Computed values

[GGA-PBEsol] rock-salt ZrN [Fm-3m]: density of states within about 0.2 eV of the Fermi level = 0.324 states/eV per atom, mean Fermi velocity = 10.42 10⁵ m/s
[GGA-PBE] LaPd2Ge2 [I4/mmm, #139]: density of states within about 0.2 eV of the Fermi level = 0.568 states/eV per atom
[rev-vdW-DF2] Ga2BiBr [P-6m2, #187]: density of states within about 0.2 eV of the Fermi level = 0.259 states/eV per atom
[r²SCAN] PtWSe4 [P2/m, #10], P = 4 GPa: density of states within about 0.2 eV of the Fermi level = 0.508 states/eV per atom
[LDA] TiSnS2Se2, sheet: density of states within about 0.2 eV of the Fermi level = 0.177 states/eV per atom
[GGA-PBEsol] BeSiN2 [P-6m2, #187]: density of states within about 0.2 eV of the Fermi level = 0.116 states/eV per atom
[LDA] Pt3Ga2Sn2 [Cm, #8]: density of states within about 0.2 eV of the Fermi level = 0.410 states/eV per atom
[TPSS] GaSr2VO6 [P4/mmm, #123], lattice fixed to that of ScSr2VO6: density of states within about 0.2 eV of the Fermi level = 0.092 states/eV per atom
[WC] Ag2Cd [I4/mmm, #139], under biaxial strain of +0.75% in the (001) plane: density of states within about 0.2 eV of the Fermi level = 0.286 states/eV per atom
[GGA-PBE] Sr2PtO2S2 [Imm2, #44] (remark: doubtful): density of states within about 0.2 eV of the Fermi level = 0.130 states/eV per atom
[PBE+rVV10L] NbH5 [I4/m, #87]: density of states within about 0.2 eV of the Fermi level = 0.303 states/eV per atom
[GGA-PBEsol] ErNi2Si2 [I4/mmm, #139], under biaxial strain of -1.5% in the (100) plane: density of states within about 0.2 eV of the Fermi level = 1.425 states/eV per atom, spin polarisation near the Fermi level = -54.38 %, largest spin moment on one atom = 2.590 μB, mean in-plane stress, positive in tension = -4.052 GPa
[GGA-PBEsol] In2O3 [P-4m2, #115]: density of states within about 0.2 eV of the Fermi level = 0.251 states/eV per atom
[GGA-PBEsol] CuCo7 [P4/mmm, #123], (001) biaxial strain, ε∥ = -1.5%, ε⊥ = 0: density of states within about 0.2 eV of the Fermi level = 1.107 states/eV per atom, spin polarisation near the Fermi level = -71.37 %, largest spin moment on one atom = 1.625 μB
[rSCAN] Nb [Im-3m]: density of states within about 0.2 eV of the Fermi level = 1.452 states/eV per atom, mean Fermi velocity = 5.801 10⁵ m/s
[MS2] AgCu [P4/mmm, #123], under uniaxial strain of -1.5% in the [001] direction: density of states within about 0.2 eV of the Fermi level = 0.288 states/eV per atom, mean Fermi velocity = 10.11 10⁵ m/s
[GGA-PBEsol] RbFeCl3 [P63/mmc, #194], (0001) biaxial strain, ε∥ = +2%, ε⊥ = 0: density of states within about 0.2 eV of the Fermi level = 0.988 states/eV per atom, spin polarisation near the Fermi level = -100 %, largest spin moment on one atom = 3.467 μB, energy relative to the unstrained cell = 2.005 meV/atom, mean in-plane stress, positive in tension = 0.788 GPa; vs measured: unstrained RbFeCl3 (P63/mmc): ordered moment = 2 μB (for Fe, 1.6 K, neutron powder diffraction)
[LDA] Mo2N [R-3m, #166], +1.5% [0001] uniaxial strain, lateral dimensions fixed: density of states within about 0.2 eV of the Fermi level = 0.567 states/eV per atom, mean Fermi velocity = 4.064 10⁵ m/s
[RPBE] fct FePt: density of states within about 0.2 eV of the Fermi level = 0.664 states/eV per atom, mean Fermi velocity = 5.092 10⁵ m/s, spin polarisation near the Fermi level = -46.08 %, largest spin moment on one atom = 2.998 μB; vs measured: ordered moment = 2.8 μB (for Fe, by neutron diffraction, on a bulk sample)
[vdW-DF-cx] Ga2NP [P-6m2, #187], lattice fixed to that of Al2NP (remark: doubtful): density of states within about 0.2 eV of the Fermi level = 0.075 states/eV per atom
[LDA] IrNiSi [F-43m, #216]: density of states within about 0.2 eV of the Fermi level = 0.773 states/eV per atom, mean Fermi velocity = 3.764 10⁵ m/s
[GGA-PBE] CsHfF3 [Pm-3m, #221]: density of states within about 0.2 eV of the Fermi level = 0.842 states/eV per atom, elastic constant C11 = 90.81 GPa, elastic constant C12 = 41.33 GPa, elastic constant C44 = -11.52 GPa
[GGA-PBEsol] CuInO2 [P3m1, #156]: density of states within about 0.2 eV of the Fermi level = 0.447 states/eV per atom, mean Fermi velocity = 1.883 10⁵ m/s
[WC] NiCu3 [P-6m2]: density of states within about 0.2 eV of the Fermi level = 0.504 states/eV per atom, mean Fermi velocity = 5.497 10⁵ m/s